Computed values

r2SCAN+DMFT at 600 K with a fixed double counting, paramagnetic predicts that monoclinic iron germanide (C2/m) (double counting: fixed, kelvin: 600) has a band gap of the paramagnetic state from DMFT of 0.0 eV, a maximum persistent local magnetic moment along one axis in the paramagnetic state (DMFT) of 1.27 μ_B and a maximum instantaneous local moment along a single axis (DMFT) of 2.09 μ_B. In experiments on FeGe (hexagonal kagome (CoSn type), P6/mmm), the band gap is 0 eV (metallic, no gap). HSE06 gives YZnPO (R-3m) a heat of formation of -2.0 eV per atom. anisotropic Eliashberg theory in r2SCAN predicts that rhombohedral Ti3ScN4 (R-3m) has a r2SCAN superconducting critical temperature from the anisotropic Eliashberg equations of 6.1 K. r²SCAN predicts that orthorhombic NbTi2C3 (Pnma) has an elastic shear modulus of 211 GPa and a modulus of elasticity of 506 GPa.